Simulation summary

1. C6H16Cu2N2O12 in P-1: r2SCAN+rVV10 average volume per atom 8.7 A^3/atom; vs expt.: volume 9.22 Å³/atom (293 K, diffraction)
2. Nb2Ru3Zn2 in C2/m: r2SCAN meta-GGA average volume per atom 15.2 A^3/atom
3. ZnInGa<sub>2</sub> in P2<sub>1</sub>/m, no. 11: r2SCAN meta-GGA average volume per atom 19.5 A^3/atom
4. AgBi<sub>2</sub>S<sub>4</sub> in Fd-3m, no. 227: r2SCAN+rVV10 average volume per atom 25.5 A^3/atom
5. BiGaZrO5 in C2/c: r2SCAN meta-GGA average volume per atom 13.7 A^3/atom
6. YAu<sub>5</sub> in Cm, no. 8: r2SCAN meta-GGA average volume per atom 19.4 A^3/atom
7. YbOsB<sub>4</sub> in Pbam, no. 55: r2SCAN meta-GGA average volume per atom 10.0 A^3/atom
8. SrCaAuN in Cmcm, no. 63: r2SCAN meta-GGA average volume per atom 21.7 A^3/atom
9. NbMn<sub>2</sub>Pd<sub>8</sub> in C2/m, no. 12: r2SCAN meta-GGA average volume per atom 15.1 A^3/atom
10. TlPdTc<sub>2</sub>O<sub>8</sub> in P-1, no. 2: r2SCAN meta-GGA average volume per atom 16.8 A^3/atom
11. Y<sub>2</sub>NiGe<sub>6</sub> in Cmmm, no. 65: r2SCAN meta-GGA average volume per atom 19.2 A^3/atom
12. Ag<sub>3</sub>Ga<sub>5</sub> in Imm2, no. 44: r2SCAN meta-GGA average volume per atom 17.8 A^3/atom
13. Ca3Mg3In2Ga in P-62m: r2SCAN meta-GGA average volume per atom 26.3 A^3/atom
14. Ba<sub>2</sub>PaPuO<sub>6</sub> in P2<sub>1</sub>/c, no. 14: r2SCAN meta-GGA average volume per atom 17.4 A^3/atom
15. Y<sub>2</sub>Ir<sub>3</sub>AuSi<sub>4</sub> in P-4m2, no. 115: r2SCAN meta-GGA average volume per atom 17.0 A^3/atom
16. TaNbPt in Fmm2, no. 42: r2SCAN meta-GGA average volume per atom 16.9 A^3/atom
17. LaNi3As2 in C2/m: r2SCAN meta-GGA average volume per atom 16.2 A^3/atom
18. Na<sub>2</sub>ZrTe<sub>2</sub>Se in C2/m, no. 12: r2SCAN+rVV10 average volume per atom 27.4 A^3/atom
19. GaSb<sub>2</sub>Te<sub>2</sub>Cl<sub>4</sub> in P-1, no. 2: r2SCAN+rVV10 average volume per atom 30.4 A^3/atom; vs expt.: volume 30.49 Å³/atom (123 K, diffraction)
20. RbCeCl<sub>5</sub> in C2/c, no. 15: r2SCAN+rVV10 average volume per atom 30.6 A^3/atom
21. MoIr2 in Cmcm: r2SCAN meta-GGA average volume per atom 14.5 A^3/atom
22. CmTiO<sub>3</sub>Cl in C2/m, no. 12: r2SCAN meta-GGA average volume per atom 15.7 A^3/atom
23. RbNiH3 in P63/mmc: r2SCAN meta-GGA average volume per atom 13.8 A^3/atom
24. (NH<sub>4</sub>)<sub>2</sub>Zn<sub>5</sub>(HPO<sub>3</sub>)<sub>6</sub>·4H<sub>2</sub>O in P-1, no. 2: r2SCAN+rVV10 average volume per atom 10.3 A^3/atom; vs expt.: volume 10.79 Å³/atom (293 K, diffraction)
25. YAuSb in P3m1, no. 156: r2SCAN+rVV10 average volume per atom 24.4 A^3/atom
26. C<sub>26</sub>H<sub>36</sub>MnN<sub>2</sub>O<sub>14</sub> in P-1, no. 2: r2SCAN+rVV10 average volume per atom 8.7 A^3/atom
27. Cs<sub>2</sub>H<sub>2</sub>Po in C2/c, no. 15: r2SCAN+rVV10 average volume per atom 36.3 A^3/atom
28. AgHfSi<sub>2</sub>O<sub>7</sub> in C2, no. 5: r2SCAN meta-GGA average volume per atom 12.2 A^3/atom
29. MgNi<sub>4</sub>Cu in F-43m, no. 216: r2SCAN meta-GGA average volume per atom 12.0 A^3/atom
30. V<sub>5</sub>Mn<sub>4</sub>Fe in P4/mmm, no. 123: r2SCAN meta-GGA average volume per atom 13.2 A^3/atom
31. CrPd<sub>12</sub>Sb<sub>3</sub> in P4/mmm, no. 123: r2SCAN meta-GGA average volume per atom 15.9 A^3/atom
32. HfNiP<sub>2</sub> in P4/nmm, no. 129: r2SCAN meta-GGA average volume per atom 14.1 A^3/atom